DFT results

r2SCAN meta-GGA run on ordered In₀.₂₅Ga₀.₂₅Al₀.₅Sb [#82], lead-for-indium substitution, 1 out of 5 finished: theoretical maximum bandgap in the neighbourhood of the Fermi energy = 0.636 eV, theoretical energy gap between occupied and unoccupied states = 0.000 eV
HSEsol run on ordered Cd₀.₇₅Hg₀.₂₅Se₀.₅Te₀.₅ [#35] finished: theoretical maximum bandgap in the neighbourhood of the Fermi energy = 0.864 eV, theoretical energy gap between occupied and unoccupied states = 0.864 eV
optB86b-vdW run on Ba4Ta2O9 [P63/m], Sn substituting for Ta, 1 in 4 finished: theoretical maximum bandgap in the neighbourhood of the Fermi energy = 3.817 eV, theoretical energy gap between occupied and unoccupied states = 0.000 eV
rVV10 run on Ca₃Sb₂S₄Te₂ [#12], neutral tellurium on the calcium site (site 2 of 2), periodic cell with 33 atoms finished: theoretical maximum bandgap in the neighbourhood of the Fermi energy = 0.623 eV, theoretical energy gap between occupied and unoccupied states = 0.623 eV
HSE06 hybrid DFT run on yttrium rhodium fluoride YRhF₆ [#148] (remark: doubtful: it relaxed to a cell whose proportions differ from the given one's by over 8%) finished: theoretical maximum bandgap in the neighbourhood of the Fermi energy = 4.434 eV, theoretical energy gap between occupied and unoccupied states = 4.434 eV
rSCAN run on ordered Ba₀.₅Sr₀.₅Al₂O₄ [#44] finished: theoretical maximum bandgap in the neighbourhood of the Fermi energy = 5.123 eV, theoretical energy gap between occupied and unoccupied states = 5.123 eV
DFT (PBEsol) run on ilmenite cadmium metastannate [#148], zirconium-for-tin substitution, 25% Zr doping finished: theoretical maximum bandgap in the neighbourhood of the Fermi energy = 1.538 eV, theoretical energy gap between occupied and unoccupied states = 1.538 eV [measured: undoped CdSnO3 (ilmenite, R-3): band gap 3.07 eV]
GAM run on ordered MoSe₁.₂₅Te₀.₇₅ [#6], neutral tellurium vacancy defect (site 2 of 3), periodic cell with 24 atoms finished: theoretical maximum bandgap in the neighbourhood of the Fermi energy = 0.218 eV, theoretical energy gap between occupied and unoccupied states = 0.218 eV
WC run on orthorhombic zinc silicon nitride [#33], arsenic-for-silicon substitution, 1 out of 8 finished: theoretical maximum bandgap in the neighbourhood of the Fermi energy = 2.256 eV, theoretical energy gap between occupied and unoccupied states = 0.020 eV
MS0 run on Sb₆S₄Te₅, neutral antimony vacancy defect (site 5 of 6) in a sheet, periodic cell with 30 atoms finished: theoretical maximum bandgap in the neighbourhood of the Fermi energy = 0.586 eV, theoretical energy gap between occupied and unoccupied states = 0.000 eV
HSE06 hybrid DFT run on ordered CsCl₀.₂₅I₀.₇₅ [#65], neutral interstitial chlorine, periodic cell with 32 atoms finished: theoretical maximum bandgap in the neighbourhood of the Fermi energy = 3.335 eV, theoretical energy gap between occupied and unoccupied states = 1.479 eV, total magnetic moment per cell = 1 Bohr magnetons, max. atomic spin moment ms = 0.431 Bohr magnetons
r2SCAN meta-GGA run on lead cobalt fluoride PbCo₂F₆ [#162], neutral interstitial oxygen, periodic cell with 27 atoms finished: theoretical maximum bandgap in the neighbourhood of the Fermi energy = 0.664 eV
optB88-vdW run on ordered ZnS₀.₅Se₀.₂₅Te₀.₂₅ [#82], neutral interstitial lithium, periodic cell with 32 atoms finished: theoretical maximum bandgap in the neighbourhood of the Fermi energy = 1.595 eV, theoretical energy gap between occupied and unoccupied states = 0.000 eV
DFT-LDA run on Tl2Sn2S3 [C2/c], neutral S vacancy (2-fold site), 28-atom cell (remark: doubtful) finished: theoretical maximum bandgap in the neighbourhood of the Fermi energy = 0.232 eV
DD-r2SCANH run on rhombohedral LaAlO3 [R-3c], Na substituting for Al, 1 in 8 finished: theoretical maximum bandgap in the neighbourhood of the Fermi energy = 5.748 eV, theoretical energy gap between occupied and unoccupied states = 0.000 eV, total magnetic moment per cell = 2 Bohr magnetons, max. atomic spin moment ms = 0.135 Bohr magnetons [measured: undoped LaAlO3 (R-3c): band gap 5.6 eV (single crystal, optical measurement)]
HSE06 hybrid DFT run on ordered Hg₀.₂₅Zn₀.₇₅S₀.₂₅Te₀.₇₅ [#38] finished: theoretical maximum bandgap in the neighbourhood of the Fermi energy = 0.967 eV, theoretical energy gap between occupied and unoccupied states = 0.967 eV
HSE06 hybrid DFT run on LiBaOH [#129] finished: theoretical maximum bandgap in the neighbourhood of the Fermi energy = 3.295 eV, theoretical energy gap between occupied and unoccupied states = 3.295 eV
DFT (PBEsol) run on zinc molybdate [#13], silicon-for-molybdenum substitution, 1 out of 4 (remark: doubtful) finished: theoretical maximum bandgap in the neighbourhood of the Fermi energy = 1.801 eV [measured: undoped ZnMoO4 (wolframite, P2/c): band gap 3.22 eV]
DFT (PBEsol) run on zinc aluminum selenide Zn₃Al₂Se₆ [#146], cadmium-for-aluminum substitution (site 1 of 2), 1 out of 8 finished: theoretical maximum bandgap in the neighbourhood of the Fermi energy = 1.752 eV, theoretical energy gap between occupied and unoccupied states = 0.000 eV
HSE06 hybrid DFT run on InGaBAs3 [Imm2] finished: theoretical maximum bandgap in the neighbourhood of the Fermi energy = 0.711 eV, theoretical energy gap between occupied and unoccupied states = 0.711 eV
HISS run on Y2CdSe4 [I41/amd], S substituting for Se, 1 in 16 finished: theoretical maximum bandgap in the neighbourhood of the Fermi energy = 1.896 eV, theoretical energy gap between occupied and unoccupied states = 1.896 eV
HSE06 hybrid DFT run on In₃Ga₄P₅As₂ [#160], zinc-for-gallium substitution (site 3 of 4), 1 out of 12 finished: theoretical maximum bandgap in the neighbourhood of the Fermi energy = 1.137 eV, theoretical energy gap between occupied and unoccupied states = 0.000 eV
DD-RSH-CAM run on cesium gold bromide Cs₄AuBr₃ [#65], neutral gold on the bromine site (site 2 of 2), periodic cell with 32 atoms finished: theoretical maximum bandgap in the neighbourhood of the Fermi energy = 4.977 eV, theoretical energy gap between occupied and unoccupied states = 4.977 eV
r2SCAN meta-GGA run on Ba3Fe3Si2NbO14 [P321], Ga substituting for Si, 1 in 4 (remark: not the ground state) finished: theoretical maximum bandgap in the neighbourhood of the Fermi energy = 1.515 eV, theoretical energy gap between occupied and unoccupied states = 0.000 eV